Simulation summary

According to DFT-r2SCAN, vanadium(III) chloride (No. 148) has a cohesive energy per atom of 3.78 eV atom⁻¹. When it is measured, the cohesive energy is 3.76 eV per atom (heats of formation).

At the PBE0 level, potassium tetracyanozincate (No. 227) shows a formation energy per atom of -0.15 eV atom⁻¹. Experiment gives K2Zn(CN)4 (Fd-3m) a formation enthalpy of -100 kJ/mol, or -0.09422 eV/atom (298 K).

At the mBJ level, tetragonal Ru2Ge3 (r²SCAN-relaxed geometry) shows a theoretical smallest direct gap of 0.29 eV. In experiments on it, the band gap is 0.34 eV (high-temperature, thermal gap).

According to DFT-HSE06, Pb3(B3O7)(NO3) (No. 62) (r²SCAN-relaxed geometry) has a theoretical band-gap energy of 4.50 eV.

According to r2SCAN+U, cadmium ferrite (CdFe2O4) has a formation energy per atom of -1.58 eV atom⁻¹. Measurements on it find a formation enthalpy of -1069.8 kJ/mol.

According to DFT-PBE, lithium trihydrogen selenite (No. 7) has a formation energy per atom of -1.05 eV atom⁻¹. In experiments on Li(H2SeO3)(HSeO3) (Pc), the formation enthalpy is -1371.7 kJ/mol (single crystal, 298.15 K, solution calorimetry).

According to optB88-vdW, Hf2Au intermetallic (No. 139) has a formation energy per atom of -0.46 eV atom⁻¹.

At the B3LYP level, dimorphite (tetraarsenic trisulfide) (No. 62) (remark: it relaxed far from the starting structure) shows an a-axis lattice constant of 10.969 angstrom, a unit cell dimension b of 10.357 angstrom and a unit-cell edge length c of 16.114 angstrom. When As4S3 (Pnma) is measured, a = 11.21, b = 9.9, c = 6.58 Å (diffraction, on the paper's own axes).